First-principles data

formula	space group	system	expt.	method	remark	result
SbNbBi$_2$Cl$_2$	P3m1, #156	-	-	vdW-DF-C09	-	density of states within about 0.2 eV of the Fermi level 0.559 states/eV per atom
PbSnO$_2$Se	P4/mmm, #123	-	-	DFT (LDA)	doubtful	density of states within about 0.2 eV of the Fermi level 0.086 states/eV per atom
LuHgSn	F-43m, #216	on the lattice of LuAuSn	-	rSCAN	-	density of states within about 0.2 eV of the Fermi level 0.540 states/eV per atom; mean Fermi velocity 6.645 10⁵ m/s
ordered W$_{0.25}$Mo$_{0.75}$	P2/m, #10	-	-	DFT (PBE)	-	density of states within about 0.2 eV of the Fermi level 0.567 states/eV per atom; mean Fermi velocity 7.190 10⁵ m/s
Pt$_3$Ni$_2$Ge$_2$Si$_3$	Cmmm, #65	-	-	DFT (LDA)	-	density of states within about 0.2 eV of the Fermi level 0.407 states/eV per atom
B20 manganese monosilicide	P2$_1$3, #198	+1.6% uniaxial strain along [111], other dimensions held	unstrained MnSi (P213): ordered moment = 0.4 μB (for Mn, roughly, in the limit of 0 K)	DFT (LDA)	-	density of states within about 0.2 eV of the Fermi level 0.673 states/eV per atom; spin polarisation near the Fermi level -41.33 %; largest spin moment on one atom 1.124 μB
RuNiTi$_2$	P4/mmm, #123	at 6 GPa	-	rSCAN	-	density of states within about 0.2 eV of the Fermi level 0.945 states/eV per atom
InGaNSb	P3m1, #156	+1% biaxial strain in the (0001) plane, other dimensions held	-	DFT (r2SCAN)	-	density of states within about 0.2 eV of the Fermi level 0.188 states/eV per atom
AlB2-type niobium diboride	P6/mmm, #191	-	-	DFT (PBE)	-	density of states within about 0.2 eV of the Fermi level 0.341 states/eV per atom; mean Fermi velocity 8.166 10⁵ m/s
B2 ZnAu	-	-	-	DFT (PBEsol)	-	density of states within about 0.2 eV of the Fermi level 0.237 states/eV per atom; mean Fermi velocity 14.54 10⁵ m/s
hexagonal close-packed aluminum	-	-2.4% biaxial strain in the (0001) plane	-	SCAN	-	density of states within about 0.2 eV of the Fermi level 0.395 states/eV per atom; mean in-plane stress, positive in tension -2.470 GPa
MoFeP$_2$	P-3m1, #164	-	-	DFT (LDA)	-	density of states within about 0.2 eV of the Fermi level 0.638 states/eV per atom; mean Fermi velocity 3.009 10⁵ m/s
Sn$_2$ZnTe$_3$	P-3m1, #164	-	-	vdW-DF-cx	doubtful	density of states within about 0.2 eV of the Fermi level 0.163 states/eV per atom
Sr$_2$RuNbO$_6$	P4/mmm, #123	+1% uniaxial strain along [001]	-	DFT (PBE)	-	density of states within about 0.2 eV of the Fermi level 0.301 states/eV per atom; spin polarisation near the Fermi level -6.58 %; largest spin moment on one atom 0.460 μB
NbSi$_4$C$_3$Ge$_2$	P3m1, #156	at 9 GPa	-	GFN1-xTB (tight binding)	-	density of states within about 0.2 eV of the Fermi level 0.473 states/eV per atom
Ge$_2$SiC	P3m1, #156	at 1 GPa	-	GFN1-xTB (tight binding)	-	density of states within about 0.2 eV of the Fermi level 0.448 states/eV per atom; mean Fermi velocity 5.318 10⁵ m/s
Au7GeSi	P3m1	-	-	DFT (PBE)	-	density of states within about 0.2 eV of the Fermi level 0.324 states/eV per atom
delta-TiH2	Fm-3m	-	-	DFT (PBE)	-	density of states within about 0.2 eV of the Fermi level 0.585 states/eV per atom; mean Fermi velocity 1.892 10⁵ m/s; Drude plasma energy (mean over directions) 2.860 eV; resistivity times mean free path, ρλ (mean over directions) 10.88 10⁻¹⁶ Ω m²
ScGeInTe4	-	sheet	-	DFT (PBEsol)	-	density of states within about 0.2 eV of the Fermi level 0.448 states/eV per atom
MgSnGe$_2$Sb$_4$	Cm, #8	-3% uniaxial strain along [010]	-	DFT (PBE)	-	density of states within about 0.2 eV of the Fermi level 0.383 states/eV per atom; uniaxial stress, positive in tension -3.202 GPa
Li4In2SbAs	P4/mmm	-	-	LAK	doubtful	density of states within about 0.2 eV of the Fermi level 0.211 states/eV per atom
TiMoCN	P3m1, #156	-3.6% biaxial strain in the (10-10) plane, other dimensions held	-	DFT (LDA)	-	density of states within about 0.2 eV of the Fermi level 0.337 states/eV per atom
CoFeB	Ima2, #46	+1.6% biaxial strain in the (001) plane	-	DFT (PBEsol)	-	density of states within about 0.2 eV of the Fermi level 0.731 states/eV per atom; spin polarisation near the Fermi level -26.13 %; largest spin moment on one atom 1.990 μB; mean in-plane stress, positive in tension 7.090 GPa
rock-salt tantalum nitride	-	-	-	SCAN	doubtful	density of states within about 0.2 eV of the Fermi level 0.356 states/eV per atom
ordered ZrGe$_{0.75}$Sn$_{0.25}$	P3m1, #156	+2.4% biaxial strain in the (0001) plane	-	DFT (r2SCAN)	-	density of states within about 0.2 eV of the Fermi level 0.599 states/eV per atom
NbAl	R-3m	-	-	DFT (PBE)	-	density of states within about 0.2 eV of the Fermi level 0.738 states/eV per atom; mean Fermi velocity 4.688 10⁵ m/s
Fe$_2$Co$_3$Pt$_3$	P-4m2, #115	-	-	DFT (PBE)	-	density of states within about 0.2 eV of the Fermi level 0.822 states/eV per atom; spin polarisation near the Fermi level -46.11 %; largest spin moment on one atom 2.941 μB
CrTiCN	P4/mmm, #123	-3% uniaxial strain along [100], other dimensions held	-	PW91	not the ground state	density of states within about 0.2 eV of the Fermi level 0.621 states/eV per atom; mean Fermi velocity 3.314 10⁵ m/s; spin polarisation near the Fermi level 45.68 %; largest spin moment on one atom 1.725 μB
Cd$_3$PBi	Cmme, #67	-	-	DFT (PBEsol)	-	density of states within about 0.2 eV of the Fermi level 0.366 states/eV per atom
ordered W$_{0.8}$Mo$_{0.2}$C	Cm, #8	-3% uniaxial strain along [010], other dimensions held	-	DFT (r2SCAN)	-	density of states within about 0.2 eV of the Fermi level 0.142 states/eV per atom; uniaxial stress, positive in tension -23.94 GPa
TaVWN$_3$	Amm2, #38	at 1.5 GPa	-	DFT (PBEsol)	-	density of states within about 0.2 eV of the Fermi level 0.396 states/eV per atom
PtPdNi$_2$Si$_4$	Pm, #6	+0.8% biaxial strain in the (001) plane	-	DFT (PBEsol)	-	density of states within about 0.2 eV of the Fermi level 0.254 states/eV per atom; energy relative to the unstrained cell 1.539 meV/atom; mean in-plane stress, positive in tension 2.245 GPa